First-principles data

NbTaCSe<sub>2</sub> in Cm was studied in r2SCAN+D3(BJ), where its mean Nb–neighbor distance (3 nearest neighbors) equals 2.249 Å and its mean Ta–neighbor distance (3 nearest neighbors) equals 2.228 Å.

The (0 0 1) surface plane of Ge<sub>5</sub>Si in P2<sub>1</sub>/m (9.7 Å film with H-terminated surfaces) was studied in hybrid DFT (HSE06), where its computed direct band gap equals 1.295 eV and its surface formation energy with respect to the bulk and H<sub>2</sub> molecules equals 0.166 J m⁻².

Within DFT (r2SCAN), ordered PbSe<sub>0.375</sub>Te<sub>0.5</sub>S<sub>0.125</sub> in Pm is found to have a conduction-band effective mass of 0.19 m_0.

The (0 1 0) surface plane of Cs<sub>2</sub>SrSn<sub>2</sub>Se<sub>4</sub> (cesium strontium tin selenide) in C2/m (8.5 Å thick) was studied in DFT-PBEsol (remark: doubtful: the cells may differ in a second way, such as a distortion that only some of them made, so their differences needn't come from the stated change), where its computed direct band gap equals 1.325 eV.

Within PET-OMat-S+D3(BJ) (machine-learned potential), KGaSe<sub>2</sub> (potassium gallium selenide) in C2/c is found to have a volume of 28.8 A^3/atom.

Within DFT-PBEsol, a film with its surfaces parallel to the (11-20) planes of intermetallic KTl (approx. thickness 11 Å, In instead of the outermost Tl) is found to have a density of states N(E) averaged over approximately E<sub>F</sub> ± 0.2 eV of 0.566 states/eV per atom.

Within r2SCAN+rVV10, the (11-20) surface plane of BaNiF<sub>6</sub> (barium hexafluoronickelate(IV)) in R-3m (11.0 Å thick) is found to have a computed band gap of 1.86 eV.

Within HISS, the (1 1 0) surface plane of Pb<sub>2</sub>Ti<sub>3</sub>O<sub>8</sub> (lead titanium oxide) in C2/m (5.3 Å thick) is found to have an E<sub>vac</sub> − E<sub>VBM</sub> of 6.96 eV.

The (1 1 0) surface plane of MgSnN<sub>2</sub> (magnesium tin nitride) in I-42d (8.5 Å thick) was studied in hybrid DFT (HSE06), where its computed band gap equals 1.83 eV. Measurements on bulk MgSnN2 (alloy, Fm-3m) find a band gap of 2.3 eV.

Within hybrid DFT (HSE06), the Ag<sub>Cu</sub> defect in intermetallic Pd<sub>4</sub>Cu in I4/mmm (1-in-5 replacement) is found to have a density of states N(E) averaged over approximately E<sub>F</sub> ± 0.4 eV of 0.849 states/eV per atom.

HgBaAsF in P4/nmm was studied in hybrid DFT (HSE06) (remark: doubtful: it includes the strain energy of another functional's geometry), where its enthalpy of formation equals -1.85 eV per atom.

In<sub>2</sub>Si<sub>2</sub>O<sub>7</sub> (indium disilicate) in C2/m was studied in evGW@r2SCAN, where its computed largest eigenvalue gap in the neighborhood of the Fermi level equals 5.828 eV and its computed energy separation between the highest filled and lowest empty states equals 5.828 eV.

ordered NbSe<sub>0.25</sub>S<sub>1.75</sub> in P3m1 was studied in HSE12 (remark: doubtful: it includes the strain energy of another functional's geometry), where its mixing energy relative to NbSe<sub>2</sub> and NbS<sub>2</sub> in the P-3m1 structure equals -0.264 meV per atom.

Within DFT (r2SCAN), the Va<sub>O</sub><sup>×</sup> defect (site 2 of 4) in Cu<sub>2</sub>MgP<sub>2</sub>O<sub>8</sub> in C2 (52 atoms per supercell, pure elements as reference) is found to have a defect formation energy of 4.06 eV.

The In<sub>Ca</sub> defect (8-fold site) in Ca<sub>4</sub>IrO<sub>6</sub> (calcium iridium oxide) in R-3c (1-in-16 replacement) was studied in DFT (r2SCAN), where its substitutional energy equals 3.78 eV.

Within MVS, WMoS4 in Cm is found to have a computed band gap of 1.02 eV. As measured, WMoS4 (alloy, P63/mmc) has a band gap of 1.4 eV (photoluminescence at ambient conditions).

Within AM05, Y substituting for La (site 2 of 2) in La6PSb5 in C2/m (1 in 18) is found to have a density of states N(E) averaged over approximately E<sub>F</sub> ± 0.4 eV of 0.218 states/eV per atom.

The (1 1 0) surface plane of HfTiCN in P4/mmm (11.0 Å thick) was studied in BLYP (remark: doubtful: it includes the strain energy of another functional's geometry), where its γ<sub>surf</sub> equals 1.11 J m⁻².

Within hybrid DFT (HSE06), the Va<sub>Ti</sub><sup>×</sup> defect in intermetallic TiRhPdCu in Pmmm (32 atoms per supercell, pure elements as reference) (remark: doubtful: it includes the strain energy of another functional's geometry) is found to have a defect formation energy of 3.12 eV.

The (10-10) surface plane of intermetallic Mg<sub>3</sub>PdGa<sub>2</sub>Al<sub>3</sub> in P-62m (5.9 Å thick) was studied in rev-vdW-DF2, where its density of states N(E) averaged over approximately E<sub>F</sub> ± 0.2 eV equals 0.461 states/eV per atom.

Within DFT (r2SCAN), ordered W<sub>0.5</sub>Mo<sub>0.5</sub>C in Imm2 is found to have a volume of 10.4 A^3/atom.

Within DFT-PBEsol, the (1 0 0) surface plane of intermetallic Co<sub>5</sub>Pt<sub>4</sub> in I4/mmm (7.8 Å thick) is found to have a density of states N(E) averaged over approximately E<sub>F</sub> ± 0.2 eV of 1.146 states/eV per atom, an electron spin polarization in an energy window around E<sub>F</sub> of -57.63 % and a largest single-site spin moment (m<sub>max</sub>) of 2.008 μB.

The Cr<sub>Ti</sub><sup>×</sup> defect in intermetallic TiCr<sub>2</sub>Mn in F-43m (32 atoms/cell) was studied in AM05, where its density of states N(E) averaged over approximately E<sub>F</sub> ± 0.4 eV equals 0.694 states/eV per atom.

Within rVV10, Pd substituting for Pb in beta-PbO in Pbcm (1 in 16) is found to have a computed largest eigenvalue gap in the neighborhood of the Fermi level of 1.242 eV and a computed energy separation between the highest filled and lowest empty states of 1.242 eV. Experiment gives undoped PbO (massicot (β), Pbcm) a band gap of 2.8 eV (approximate value).

ordered MgZn<sub>0.5</sub>Cd<sub>0.5</sub>LaIn in P-4m2 was studied in BLYP, where its computed band gap equals 0.00 eV.

Within WC, the (1 0 0) surface plane of intermetallic Ni<sub>4</sub>Au<sub>2</sub>Sn<sub>7</sub> in C2/m (19.7 Å thick) (remark: doubtful: it includes the strain energy of another functional's geometry) is found to have a γ<sub>surf</sub> of 1.08 J m⁻².

Within hybrid DFT (HSE06), CaB2H8 in P42/m is found to have a computed largest eigenvalue gap in the neighborhood of the Fermi level of 6.543 eV and a computed energy separation between the highest filled and lowest empty states of 6.543 eV.

Within DFT (r2SCAN), intermetallic Co<sub>2</sub>NiAg in I4/mmm is found to have a lattice parameter along the a axis of 3.575 Å and a lattice parameter c of 7.782 Å.

V2Pd in Fd-3m was studied in DFT-PBEsol (remark: doubtful: the average over energy may be far from the value at the Fermi level itself, and can even change the other way), where its density of states N(E) averaged over approximately E<sub>F</sub> ± 0.4 eV equals 0.955 states/eV per atom.

FeNi<sub>3</sub>P<sub>2</sub> (iron nickel phosphide) in C2/c was studied in DFT-PBEsol (remark: doubtful: it relaxed to a cell whose proportions differ from the given one's by over 8%; without LO-TO splitting), where its top zone-centre optical mode equals 502 1/cm.

The (1 0 0) surface plane of intermetallic BaAu in Pnma (8.3 Å thick) was studied in DFT (r2SCAN), where its γ<sub>surf</sub> equals 0.59 J m⁻².

Within hybrid DFT (HSE06), the Cu<sub>Ru</sub> defect in intermetallic RuRhNi<sub>2</sub>Al<sub>4</sub> in P4/mmm (1-in-4 replacement) is found to have a density of states N(E) averaged over approximately E<sub>F</sub> ± 0.4 eV of 0.318 states/eV per atom.